Computed values

Formula & Space group & System & Theory & Remark & Result & measured \\
\hline
Cu₃PTe₄ & No. 215 & - & PET-MAD-S 1.6 (machine-learned potential) & - & B_0 55 GPa & - \\
TiHfN₂O & No. 107 & - & LDA & doubtful & m_e* 0.29 m0 & - \\
SiP & R3m & - & r2SCAN+rVV10 & - & V/N 20 Å³ per atom & SiP (Cmc21): volume 20.64 Å³/atom (293 K, diffraction) \\
SnCd₂Ti & No. 123 & - & PBEsol & - & calculated energy gap 0.0 eV & - \\
ZnAl6SnN8 & P-42m & - & PBEsol & - & C33 246.5 GPa; C44 147.0 GPa; Poisson's ratio (Hill) 0.271; longitudinal wave velocity of the polycrystalline aggregate 8.660 km s⁻¹; S-wave velocity of the polycrystalline material 4.852 km s⁻¹; Debye temperature from elastic constants 719.3 K & - \\
B2NP & P-4m2 & - & r2SCAN+D4 & - & formation enthalpy -0.4 eV atom⁻¹ & - \\
Ag3SO4F & P-43m & at 8 GPa & HISS & - & calculated E_g^dir 4.807 eV & - \\
MoW₂Ta₂ & No. 107 & - & EAM (force field) & - & B_0 244 GPa & - \\
V₂SrO₆ & No. 12 & - & r2SCAN & - & formation enthalpy -2.8 eV atom⁻¹ & - \\
BaSrNb4O12 & P2/m & - & MACE-MPA-0 (machine-learned potential) & - & formation enthalpy -2.9 eV atom⁻¹ & - \\
Ti₂ZrTa₃N₆ & No. 123 & - & r2SCAN & - & formation enthalpy -1.5 eV atom⁻¹ & - \\
ZrHfSi₄C₆ & No. 8 & - & PET-OMat-S (machine-learned potential) & - & formation enthalpy -0.1 eV atom⁻¹ & - \\
HfIrCu2 & P4/mmm & - & r2SCAN & - & ρ(300 K) 25 μΩ cm & - \\
Al2AsSb & I-42d & -1.2% biaxial strain in the (001) plane & rSCAN & - & calculated E_g^dir 1.632 eV & - \\
ZnMgNi₃W & No. 139 & - & HSE06 & - & formation enthalpy -0.1 eV atom⁻¹ & - \\
NiNbAs & No. 189 & - & LDA & doubtful: it includes the strain energy of another functional's geometry & formation enthalpy -0.6 eV atom⁻¹ & - \\
SnZnGa₂N₄ & No. 6 & - & PBEsol & - & lowest zone-center optical phonon frequency (negative if imaginary) 101.7 cm-1 & - \\
Zn₂AuLaGe & No. 107 & - & HSE06 & - & calculated energy gap 0.0 eV & - \\
Mo₂Si₃C₅ & No. 160 & [0001] axis strained uniaxially by -1% & PBEsol & - & D(E) averaged from about 0.2 eV below to about 0.2 eV above E_F 0.338 states/eV per atom; energy relative to the unstrained structure 1.456 meV/atom; uniaxial stress σ (positive in tension) -4.197 GPa & - \\
V3S3SeTe2 & Cm & on the lattice of Mo3S3SeTe2 & HISS & doubtful: the cells may be in different spin or electronic states, so their differences needn't come from the stated change & largest local spin magnetic moment μ_spin 1.306 Bohr magnetons & - \\
RbNaIn2Si2 & P4mm & - & vdW-DF2 & - & formation enthalpy 0.1 eV atom⁻¹ & - \\
BiCuMgK₃O₆ & No. 5 & - & PET-OMat-S (machine-learned potential) & - & V/N 14 Å³ per atom & - \\
Al₂Co₃Ge₂ & No. 71 & -0.5% biaxial strain parallel to (100) & PBEsol & - & lowest zone-center optical phonon frequency (negative if imaginary) 114.5 cm-1 & - \\
Sn₂AsSe & No. 166 & cell parameters taken from Sn₂AsTe & HSE06 & - & lowest zone-center optical phonon frequency (negative if imaginary) -85.26 cm-1 & - \\
TaP₂ & No. 12 & - & PET-OMAD-S (machine-learned potential) & - & formation enthalpy -0.8 eV atom⁻¹ & - \\
Pt₂Ti₂GeSi & No. 160 & -2% biaxial strain parallel to (0001) & r2SCAN & - & total (electronic + ionic) dielectric constant 22 & - \\
MgGeN2 & R-3m & +1.5% biaxial strain in the (10-10) plane & r2SCAN & - & energy relative to the unstrained structure 5.764 meV/atom; average in-plane stress (σ_xx + σ_yy)/2 (tensile > 0) 6.729 GPa & - \\
RbK₃S₂ & No. 115 & pressurized to 0.5 GPa & PBEsol & without LO-TO splitting & top zone-centre optical mode 190 cm-1 & - \\
GaAl3N4 & P-43m & at 10 GPa & HSE06 & - & calculated energy gap 4.7 eV & GaAl3N4 (alloy, P63mc): band gap 5.2 eV (film, doped, 295 K, photoluminescence) \\
Hg₂MgTe₃ & No. 156 & - & HSE06 & - & V/N 35 Å³ per atom & - \\
B₅N₃PAs & No. 44 & +1.5% biaxial strain parallel to (100) & PBEsol & - & lowest zone-center optical phonon frequency (negative if imaginary) 163.1 cm-1; Tr(κ_L)/3 at 300 K 66.61 W/m·K; Tr(κ_L)/3 at 300 K with zero isotopic mass variance 69.44 W/m·K & - \\
Sn₂Pb₂Se₂TeS & No. 8 & [010] axis strained uniaxially by +1.6% & HSE06 & - & calculated energy gap 0.5 eV & - \\